Calculated properties

rhombohedral gallium(III) sulfide (space group R3̄m, #166) was studied in rev-vdW-DF2, where its average volume per atom equals 19 Å³ per atom. Experiment gives Ga2S3 (Cc) a volume of 21.34 Å³/atom (294 K, diffraction).